{"compound": "In17Mo4S32", "space_group": "R3m", "system": "interstitial In", "method": "r²SCAN", "In binding energy (one added atom) [eV]": 0.08, "volume occupied by a single inserted In atom [Å3]": 31.6, "change in total magnetization of the cell upon insertion of one In atom [μB]": -1}
{"compound": "AlFeTiC", "space_group": "P4/nmm", "method": "r²SCAN", "site magnetic moment (max.) [μB]": 1.96, "magnetic polarization J [T]": 0.00, "magnitude of the spin polarisation of the Fermi-level density of states [%]": 0.0, "FM stabilisation energy against the most favourable competing order [meV per magnetic atom]": -39}
{"compound": "AlPtLa", "space_group": "I4_1md", "method": "r²SCAN", "magnetic moment per atom [μB per atom]": 0.00}
{"compound": "Pd2ClF3", "space_group": "Pmn2_1", "method": "r2SCANh", "calculated VBM–CBM gap [eV]": 2.16}
{"compound": "PbMg2", "space_group": "Fm-3m", "method": "r²SCAN", "calculated density [g/cm³]": 5.34, "decomposition energy (negative if stable) [meV per atom]": -50, "E_coh per atom [eV atom⁻¹]": 2.25, "measured": "density = 5.1 g/cm³ (antifluorite)"}
{"compound": "U2CaN4", "space_group": "P4/mmm", "method": "the learned potential PET-OMATPES", "relative energy ΔE of the lowest-energy competitor found (crystal = 0, both optimised only with a machine-learning force field) [meV per atom]": -431}
{"compound": "TlI7", "space_group": "Pbam", "method": "r2SCAN with spin-orbit coupling", "r²SCAN spin-splitting energy ΔE at the VBM [meV]": 0.000, "Rashba parameter at the VBM (r2SCAN) [eV Å]": 0.00, "r²SCAN spin-splitting energy ΔE at the CBM [meV]": 0.000, "Rashba parameter at the conduction band minimum (r2SCAN) [eV Å]": 0.00, "valley splitting at the valence band maximum (r2SCAN) [meV]": 0.000}
{"compound": "SrGeB2O6", "space_group": "R-3", "method": "PBE0", "calculated VBM–CBM gap [eV]": 7.29}
{"compound": "CaSrSi2N4", "space_group": "Pc", "method": "HSE", "calculated Eg (direct) [eV]": 4.46}
{"compound": "SrLaCrRuO6", "space_group": "P21", "method": "r²SCAN", "calculated VBM–CBM gap [eV]": 0.47}
{"compound": "MnNiSr2O6", "space_group": "P-3m1", "method": "r²SCAN", "calculated VBM–CBM gap [eV]": 1.63}
{"compound": "RbPO3", "space_group": "Cmc2_1", "method": "HSE", "E_form [eV atom⁻¹]": -2.35, "measured": "RbPO3 (P21/c): formation enthalpy = -1237 kJ/mol (298.15 K, National Bureau of Standards evaluation of decomposition pressures)"}